O vacancy near the interface of HfO2/SiO2 on Si(001) (model 2), depth 4.6 Å into a-HfO2 from the second SiO2–HfO2 interface (interface 3), bonded to 3 Hf / TASK (remark: one site in one model; one charge is only metastable; the glass itself may hold the carrier; not converged with the cell's size; a lower structure may be missing; the same calculation in HSE06 missed its lab check) / thermodynamic charge-state transition energy (+2/+1) from the top of the silicon valence band 1.73 eV
(001)-oriented anatase TiO2/HfO2 superlattice, period of 2 + 1 cation planes, relaxed to zero stress, C2/c symmetry, axes a ≤ b referred to the ideal anatase cell / PBEsol on r2SCAN+rVV10 geometries (remark: this method missed its lab check) / ε∞ along a 5.69 / optical dielectric constant along the b axis 5.69 / ε∞ along c 5.25
a-GaZnO (Ga:Zn = 1:1), O atom (neighbours Zn at 1.91 Å (which has 4 O), Zn at 1.95 Å (3 O), Zn at 2.04 Å (4 O), Zn at 2.07 Å (4 O); 2.75 Å from the defect) at an O vacancy with one H 2.2 Å away (charge -1; as H on metal; the missing O was bonded to 2 Ga and 2 Zn; the metals nearest to the vacant site are Ga at 1.4 Å, Ga at 1.6 Å, Zn at 2.1 Å, Zn at 2.6 Å and Zn at 2.7 Å) / LAK ΔSCF on r2SCAN geometries (remark: not checked against measurements; a learned potential made the glass; metals trap two of the electrons; without the cell's charged background, about 0.2 eV higher per unit of positive charge) / core-electron binding energy shift ΔCEBE of O 1s from the O mean in the defect-free film -0.77 eV
the reaction CH2CHCH* → C2H2* + CH2* on Si-terminated NiSi2(111) precovered with 15.6 Si per nm², 1.15 nm² cell / rev-vdW-DF2 (remark: the barrier may be too high, as the path starts above the reactants' lowest state; the surface itself rearranges) / stretched C–C distance of the dissociating bond in the transition state 2.32 Å / rigid-slab imaginary frequency at the first-order saddle point, given as a positive number 314 cm⁻¹ / total net Bader charge of the adsorbed species in the TS geometry -2.20 e / ZPE correction to Ea,fwd -0.12 eV
clean Ag(111), ordered monolayer of the thiol C12H23F3S (R-SH → RS* + ½ H2, R = 12,12,12-trifluorododecyl), packing density 3.97 molecules/nm², 2 per supercell / r2SCAN+rVV10 on rev-vdW-DF2 geometries (remark: not checked against measurements) / surface work function prior to functionalisation 4.55 eV
Si4O5N2 on Si(001), O atom (bonded to 2 Si at 1.61 to 1.64 Å with an angle of 152°; 3.4 Å from the defect's centre; 0.6 Å into the amorphous Si4O5N2 from the interface) at an O vacancy with added H (charge +1; 0.1 Å into the Si from the interface) in a stack / r2SCAN ΔSCF on HSE06 geometries (remark: atoms' shifts narrowly missed their lab check; one small model of the interface) / O 1s chemical shift relative to the same atom in the absence of the defect 0.66 eV
Ta4N5 (space group I4/m, no. 87), Ga_Ta defect, Δμi ≤ 0 and vacancy E_f ≥ 0 as the only bounds on the rich limits, no limits from other compounds / optB86b-vdW on r2SCAN geometries (remark: not checked against measurements) / heat of solution of bulk gallium at the Ta-rich limit 3.28 eV / heat of solution of bulk gallium at the N-rich limit 0.73 eV
InAs(110) surface, no adsorbates or surface termination groups, reaction H2 → H* + H* (dissociative adsorption), 1.57 nm² supercell / r2SCAN+rVV10 / difference in zero-point energy between the transition state and the adsorbed state -0.04 eV / zero-point vibrational contribution to the energy of the activated complex, relative to the separated reactants 0.01 eV / ZPE(adsorbed state before reaction) − ZPE(separated reactants) 0.06 eV / zero-point vibrational contribution to the energy of reaction, with the separated reactants as the zero of energy and the product as the final state 0.09 eV
gas-phase silylation of the 1,5-cyclooctadiene complex Ru(CH2CHCH2)2(cod) with Si2H6 to Ru(CH2CHCH2)(SiH3)(cod) + SiH3CH2CHCH2, cod: 1,5-cyclooctadiene / ωB97M-V//ωB97X-D3(BJ) (remark: not checked against measurements; part of the path wasn't followed, so the barrier may be higher; a far lower saddle may exist) / ΔH‡(298 K) relative to separated reactants on the singlet surface 108.9 kJ/mol
wurtzite ZnO (space group P63mc), Ru on Zn's site, charge 0, spin 2, about Cs symmetry, nucleus: O with 3 Zn at 1.95 to 1.96 Å and 1 Ru at 2.19 Å, 2.19 Å from the atom with the most spin, mean of 2 alike / r2SCAN on HSE06 geometries (remark: in a test radical the isotropic part was over 25% off the all-electron value) / ¹⁷O isotropic hyperfine coupling constant -20.1 MHz / anisotropic ¹⁷O hyperfine coupling constant b (A∥ = a + 2b) -2.52 MHz
a-InZnO (In:Zn = 2:1), In atom (bonded to 5 O at 2.06 to 2.21 Å), melt-quench model no. 3, without defects / LAK on r2SCAN geometries (remark: such values missed their lab check, which had only other elements; a learned potential made the glass; the sign means little, as η is near 1) / indium-115 quadrupolar coupling C_Q 102 MHz
crystalline Si3Ge (P-4m2) with 3.8×10²⁰ cm⁻³ of Bi impurities at 3.12% Ge-site occupancy, non-SOC calculation, ordered alloy host at its undoped r2SCAN lattice constants, periodic neutral impurity array / LAK on r2SCAN geometries (remark: not checked against measurements; the Fermi level is uncertain; the sampled k-points may miss some valleys) / Fermi energy EF above the conduction-band minimum (CBM) 0.299 eV
α-cristobalite SiO2(101) slab bearing 4.9 single silanols (≡Si-OH) per square nanometer of surface, band of the umbrella of CH3 bonded to C (2 modes per cell) at the reacting site after the step O-H* + Hf(MeCp)2Me(OMe) → O-Hf(MeCp)2Me* + MeOH, 1.6 nm² surface cell / r2SCAN+rVV10 (remark: such values missed their lab check in r2SCAN+rVV10; the product may have lower forms) / intensity-weighted harmonic frequency ΣI_iω_i/ΣI_i 1400 cm⁻¹
alpha-aluminum oxide, C_Al-Hf_Al complex, charge +1, spin 1/2, about C3 symmetry, nucleus: Al with 6 O at 1.84 to 1.96 Å, 2.95 Å from the atom with the most spin, mean of 3 alike / HSE06 hybrid DFT (remark: this charge is never the stable one) / ²⁷Al quadrupolar coupling constant 5.42 MHz / EFG asymmetry parameter η 0.39 / ∫(ρ↑ − ρ↓) dV over the atom's Voronoi cell 0.003 electrons / s-orbital spin population in the atom's PAW sphere 0.001 electrons / l = 1 component of the spin population in the atom's PAW sphere 0.001 electrons / d-orbital spin population in the atom's PAW sphere 0.001 electrons
gaseous SeMePh, name: methyl(phenyl)selenium / binary-encounter-Bethe (BEB) theory on G0W0 levels//ωB97X-D3(BJ) (remark: not checked against measurements) / total EI cross section (8 eV) 0.0501 Å² / total EI cross section (10 eV) 0.756 Å² / total EI cross section (12 eV) 2.04 Å² / total EI cross section (15 eV) 4.61 Å² / total EI cross section (20 eV) 9.45 Å² / total EI cross section (30 eV) 16.2 Å²
a-InGaO (In:Ga = 1:1), In atom (bonded to 6 O; 3.44 Å from the defect) at an O vacancy holding one H (charge +1; as H on metal; the missing O was bonded to 2 In and 2 Ga; nearest metals Ga at 1.6 Å, In at 2.2 Å, In at 2.3 Å, Ga at 2.6 Å and Ga at 3.6 Å) / LAK on r2SCAN geometries (remark: such values missed their lab check, which had only other elements; a learned potential made the glass; the sign means little, as η is near 1) / indium-115 quadrupolar coupling C_Q 233 MHz
monoclinic hafnia, Al_Hf-W_Hf complex, charge -2, spin 3/2, about C1 symmetry, nucleus: Hf with 7 O at 2.03 to 2.27 Å, 3.12 Å from the atom with the most spin / DD-PBE0 on HSE06 geometries (remark: hardly checked against measurements for such a metal; the isotropic part lacks core polarization) / isotropic hyperfine coupling constant of ¹⁷⁷Hf 6.78 MHz / ¹⁷⁷Hf anisotropic hyperfine parameter b (A∥ = a + 2b) 0.16 MHz
Pd2Al3 (space group P-3m1, no. 164), D513, tensile strain along [10-10], remaining stresses relaxed / r2SCAN meta-GGA / length of the most stretched Pd–Al bond at 12.5% tensile strain 2.876 Å / length of the most stretched Pd–Al bond at 15% tensile strain 2.946 Å / length of the most stretched Pd–Al bond at 17.5% tensile strain 3.015 Å / length of the most stretched Pd–Al bond at 20% tensile strain 3.075 Å / length of the most stretched Pd–Al bond at 22.5% tensile strain 3.136 Å / length of the most stretched Pd–Al bond at 25% tensile strain 3.194 Å
a-GaZnO (Ga:Zn = 1:2), O atom (bonded to 3 Ga and 1 Zn; to 3 Ga without the defect; 3.60 Å from the defect) at interstitial H (charge -1; as a hydroxyl; nearest metals Ga at 2.3 Å, Zn at 2.4 Å, Zn at 2.6 Å, Zn at 2.7 Å and Zn at 3.0 Å) / r2SCAN meta-GGA (remark: not checked against measurements; a learned potential made the glass; metals trap two of the electrons, and in HSE06 such forms are almost never as stable as charge +1; includes a lasting rearrangement of the glass; without the cell's charged background, about 0.2 eV higher per unit of positive charge; with the core hole its sign may differ) / initial-state ΔBE(O 1s) vs. the O mean in the defect-free film 0.43 eV / initial-state ΔBE(O 1s) vs. the same atom without the defect 0.09 eV
Mo3Si (trimolybdenum silicide) (space group Pm-3n, no. 223) / optB86b-vdW on r2SCAN geometries / E_form -0.31 eV atom⁻¹; vs experiment: formation enthalpy = -122 kJ/mol (molten-electrolyte EMF)
solid Co(C13H24N2)(CH2SiMe3)2 (C13H24N2 has SMILES Cc1c(C)[n+](C(C)(C)C)[c-]n1C(C)(C)C, CH2SiMe3 has SMILES C[Si](C)(C)[CH2-]), molecular crystal, space group P21/c, Z = 4 in the primitive cell / rev-vdW-DF2 (remark: this method missed its lab check on differences between like compounds; this functional's sublimation energies depend on the pseudopotentials) / magnitude of the static lattice energy (vibrations neglected) 163.4 kJ/mol / enthalpy of sublimation at 298 K, estimated as the static sublimation energy minus 2RT 158.4 kJ/mol / E(unrelaxed isolated molecule) − E(crystal per molecule) 167.5 kJ/mol / ΔE_intra (crystal conformation → relaxed gas-phase conformation) -4.1 kJ/mol
cassiterite (stannic oxide), Ga_Sn-Nb_Sn complex, charge +1, spin 1/2, about Cs symmetry, nucleus: Sn with 6 O at 2.05 to 2.09 Å, 4.85 Å from the atom with the most spin, mean of 2 alike / HSE06 hybrid DFT / ∫(ρ↑ − ρ↓) dV over the atom's Voronoi cell 0.000 electrons
first saddle point along the reaction coordinate for Si–O cleavage by HF2⁻ in water (SiO2 modeled as a Si(OH)2F-OSiH3 cluster), 4 further explicit waters, etchant at 1 mol/L, associative path; at this point: Si-F forms / ωB97M-V/SMD//B3LYP-D4 / Wiberg bond index of the Si–O bond to the leaving group 0.71 / charge of the central Si in Knizia's intrinsic atomic orbital scheme 1.96 e / intrinsic atomic orbital (IAO) charge of the departing oxygen -1.02 e / bond order (Wiberg) of the nascent Si–F bond 0.17
the reaction CH3C(CH3)NCCH2* → CH3CCH3* + CH2CN* on Al/Cu-terminated η2-CuAl(001) (axes b < c < a) / RPBE//rev-vdW-DF2 / ETS − EIS, with the adsorbed reactant as initial state 1.21 eV
MoP (molybdenum phosphide) (space group P-6m2, no. 187), N bound to the Mo vacancy / r2SCAN meta-GGA (remark: not checked against measurements) / log10 of the vacancy-to-host-atom ratio at which half of the nitrogen is trapped at 100 °C -12.5 / log10 of the vacancy-to-host-atom ratio at which half of the nitrogen is trapped at 400 °C -7.2 / log10 of the vacancy-to-host-atom ratio at which half of the nitrogen is trapped at 800 °C -4.7
ZrSSe (Se-Zr-S from the bottom) on SnS2 bilayer midway between AbC AbC and AbC BcA stacking, atomic planes listed from the bottom, A/B/C for anions, layers strained to share one in-plane unit cell / DFT-LDA (remark: not checked against measurements) / relative energy with respect to AbC AbC stacking 34.15 meV per unit cell / interlayer separation measured between the facing planes of atoms 2.943 Å / potential step (top vacuum minus bottom vacuum) 73.3 mV
In-Ga-Zn oxide (amorphous, 3:2:1 metal atomic ratio), O atom (bonded to 1 In, 1 Ga and 1 Zn; 2.31 Å from the defect) at an O vacancy holding two H (charge +2; as one H on metal and a hydroxyl; the missing O was bonded to 2 In and 1 Ga; nearest metals In at 2.0 Å, In at 2.1 Å, Ga at 2.8 Å, Ga at 3.0 Å and Ga at 3.4 Å) / HSE06 on r2SCAN geometries (remark: such values missed their lab check; a learned potential made the glass; the sign means little, as η is near 1) / ¹⁷O C_Q -5.22 MHz
AlN (space group P63mc), interstitial O at the threading screw (c-type) dislocation, Burgers vector [0001], line along [0001], lowest core structure found, one defect per 10.0 Å of line / HSE06 on r2SCAN geometries (remark: not checked against measurements) / bulk defect level (0/-2) above Ev 3.32 eV
the reaction SiH2I2* → SiHI2* + H* on Si-terminated tetragonal MoSi2(112) precovered with 4.0 PF3 per nm², 1.24 nm² cell / RPBE//rev-vdW-DF2 (remark: the layer has a lower arrangement that the search missed; the surface itself rearranges; the layer rearranges into a lower form than its reference; the search may have missed a lower arrangement of the layer; the clean surface was searched harder than the layer; only an estimate, as no saddle converged) / transition-state energy relative to that on the clean surface, both referenced to the gas phase 1.36 eV
AlSb (F-43m) with Si on 3.12% of the Sb sites (5.4×10²⁰ cm⁻³), periodic array of neutral dopants, at the undoped r2SCAN+rVV10 lattice, no spin-orbit coupling / LAK on r2SCAN geometries (remark: not checked against measurements) / energy separation of the L valley from the lowest conduction band minimum in the undoped crystal 0.216 eV / L-valley energy shift with respect to the CB edge due to doping -0.002 eV / Γ-valley offset from the conduction band edge in the undoped material 0.706 eV / change in Γ-valley energy upon doping, measured from the conduction band edge -0.009 eV
amorphous In-Ga-Zn oxide (In:Ga:Zn = 5:1:6), O atom (bonded to 1 In and 3 Zn; 3.26 Å from the defect) at an O vacancy with one H 2.1 Å away (charge -1; as H on metal; the missing O was bonded to 2 In and 2 Zn; the metals nearest to the vacant site are In at 1.4 Å, Zn at 2.2 Å, Zn at 2.6 Å, Zn at 2.7 Å and In at 2.7 Å) / HSE06 on r2SCAN geometries (remark: such values missed their lab check; a learned potential made the glass; the structure isn't a minimum in HSE06; it may ionize in a larger cell; metals trap two of the electrons, and in HSE06 such forms are almost never as stable as charge +1) / ¹⁷O C_Q 3.17 MHz
hydroxylated anatase TiO2(001), with 4.7 terminal OH per nm², Ti atom (in C7H11NTi; bonded to N and 5 C, and to 2 O of the surface) of the adsorbed product of the step O-H* + O-Ti(C5H5)(NMe2)2* → (O)2Ti(C5H5)(NMe2)* + HNMe2 (earlier: TiCp(NMe2)3 binds at O-H and loses NMe2 as HNMe2), coverage 0.78 per nm² / PBEsol ΔSCF on r2SCAN+rVV10 geometries (remark: its lab check passed, but had no case like this; the real surface's full reconstruction is left out; the product may have lower forms; less sure for a transition metal in a compound) / Ti 2p3/2 BE shift from the substrate signal -1.38 eV